Calculated properties

Formula  Symmetry  Case  experiment  Functional  Remark  Result
trigonal Sb4Te3SeBr4  #156  -  -  HSE06+D3  -  elastic stiffness c44 6.61 GPa; mixing energy relative to SbTeBr and SbSeBr in the P3m1 structure 2.641 meV atom⁻¹; νH 0.245
CaTi2O4-type MgCr2O4  -  V_O^× center (next to 4 Cr), 42-atom cell  MgCr2O4 (Fd-3m): band gap = 2.98 eV (nanostructure)  HSE06  not the ground state  computed maximum bandgap in the neighbourhood of the Fermi energy 1.738 eV; computed HOMO-LUMO energy gap ΔEHL 1.738 eV; net spin magnetisation per cell 36 μ_B; largest atomic spin magnetic moment 2.585 μ_B